Within DFT (PBEsol), cadmium monoxide (CdO) in P3m1 (remark: without LO-TO splitting) is found to have a highest zone-center phonon of 447 cm⁻¹. Measurements on CdO (rocksalt, Fm-3m) find a highest zone-centre phonon of 262 cm⁻¹ (infrared measurements).

Na2PbCl4 in Cmmm was studied in DFT (PBEsol) (remark: without LO-TO splitting), where its highest zone-center phonon equals 196 cm⁻¹.

Pb3MgSe2Te2 in R3m (+1% biaxial strain in the (10-10) plane) was studied in DFT (PBEsol) (remark: without LO-TO splitting), where its highest zone-center phonon equals 209 cm⁻¹.

Within DFT (PBEsol), Ag2GeS3 in Cc (ε_biax = -1% in the (010) plane) (remark: without LO-TO splitting) is found to have a highest zone-center phonon of 405 cm⁻¹.

aluminium diboride (AlB2) in P6/mmm was studied in HISS (remark: without LO-TO splitting), where its highest zone-center phonon equals 1007 cm⁻¹. In the lab, it shows a highest zone-centre phonon of 980 cm⁻¹ (hexagonal AlB2-type, Raman scattering).

Within HSE06+D3, InScS3 in P21/m (+1.5% [010] uniaxial strain, lateral dimensions fixed) (remark: without LO-TO splitting) is found to have a highest zone-center phonon of 382 cm⁻¹.

Within MACE-MPA-0 (machine-learned potential), NiCdOS in P4/nmm (remark: without LO-TO splitting) is found to have a highest zone-center phonon of 546 cm⁻¹.

LaPd in Cmcm was studied in r2SCAN meta-GGA (remark: without LO-TO splitting), where its highest zone-center phonon equals 120 cm⁻¹.

SrZnOTe in P63mc (+0.75% biaxial strain in the (10-10) plane) was studied in DFT (PBEsol) (remark: without LO-TO splitting), where its highest zone-center phonon equals 566 cm⁻¹.

2H-molybdenum(IV) telluride was studied in rVV10 (remark: without LO-TO splitting), where its highest zone-center phonon equals 273 cm⁻¹. As measured, MoTe2 (P63/mmc) has a highest zone-centre phonon of 290 cm⁻¹ (micro-Raman).

Mg2Cd2SSe3 in Amm2 was studied in r2SCAN meta-GGA (remark: without LO-TO splitting), where its highest zone-center phonon equals 314 cm⁻¹.

CaLa2SnN in P4/mmm was studied in HSE06 hybrid DFT (remark: without LO-TO splitting), where its highest zone-center phonon equals 302 cm⁻¹.

Within HSE06 hybrid DFT, Zn2PdLaCa in Imm2 (remark: without LO-TO splitting) is found to have a highest zone-center phonon of 222 cm⁻¹.

Ir3Co2Ti3 in P-62m (-2.4% uniaxial deformation along [0001]) was studied in r2SCAN meta-GGA (remark: without LO-TO splitting), where its highest zone-center phonon equals 285 cm⁻¹.

Within r2SCAN meta-GGA, InWV2 in P4/mmm (remark: without LO-TO splitting) is found to have a highest zone-center phonon of 278 cm⁻¹.

Ca2BaI6 in R-3m (in the unit cell of BaPb2I6) was studied in rVV10 (remark: without LO-TO splitting), where its highest zone-center phonon equals 189 cm⁻¹.

PtMgCdSb in F-43m was studied in N12 (remark: without LO-TO splitting), where its highest zone-center phonon equals 209 cm⁻¹.

Within HSE06 hybrid DFT, Ag2GeMoN4 in I-4 (remark: without LO-TO splitting) is found to have a highest zone-center phonon of 974 cm⁻¹.

HfNa2SeO6 in R-3 was studied in r2SCAN meta-GGA (remark: without LO-TO splitting), where its highest zone-center phonon equals 866 cm⁻¹.

Within GFN1-xTB (tight binding), ramsdellite titanium(IV) oxide (remark: without LO-TO splitting) is found to have a highest zone-center phonon of 741 cm⁻¹. As measured, TiO2 (rutile, P42/mnm) has a highest zone-centre phonon of 24.78 THz, or 826.6 cm⁻¹ (B2g mode, Raman scattering).

Within r2SCAN meta-GGA, AlSc2LuN4 in R3m (remark: without LO-TO splitting) is found to have a highest zone-center phonon of 700 cm⁻¹.

Zn3LiZr4 in P4/mmm was studied in PET-OMat-S (machine-learned potential) (remark: without LO-TO splitting), where its highest zone-center phonon equals 397 cm⁻¹.

Mg5STe4 in I-4m2 was studied in PBEsol+D3(BJ) (remark: without LO-TO splitting), where its highest zone-center phonon equals 337 cm⁻¹.

Sn3Ge3C2 in R3m was studied in r2SCAN meta-GGA (remark: without LO-TO splitting), where its highest zone-center phonon equals 676 cm⁻¹.

Within r2SCAN meta-GGA, Al2InNAs2 in P3m1 (ε_biax = -1% in the (0001) plane) (remark: without LO-TO splitting) is found to have a highest zone-center phonon of 695 cm⁻¹.

Within PET-OMAD-S (machine-learned potential), Li2ZnAsS4 in I-42m (remark: without LO-TO splitting) is found to have a highest zone-center phonon of 383 cm⁻¹.

Within DFT (PBEsol), BiCo4In4Sb3 in P-43m (-1% uniaxial deformation along [110]) (remark: without LO-TO splitting) is found to have a highest zone-center phonon of 202 cm⁻¹.

SrB2PtO6 in R-3 (pressure: 8 GPa) was studied in DFT (PBEsol) (remark: without LO-TO splitting), where its highest zone-center phonon equals 1306 cm⁻¹.

AlCo2Ge2 in P-3m1 (ε_biax = +2% in the (0001) plane) was studied in r2SCAN meta-GGA (remark: without LO-TO splitting), where its highest zone-center phonon equals 333 cm⁻¹.

Within PET-MAD-S 1.6 (machine-learned potential), AlGaPN in Pmm2 (remark: without LO-TO splitting) is found to have a highest zone-center phonon of 576 cm⁻¹.

Within DFT (PBEsol), AlIn4P4As in I-4m2 (pressure: 1 GPa) (remark: without LO-TO splitting) is found to have a highest zone-center phonon of 404 cm⁻¹.

Within optB88-vdW, TeBr3 in Cm (pressure: 2 GPa) (remark: without LO-TO splitting) is found to have a highest zone-center phonon of 215 cm⁻¹.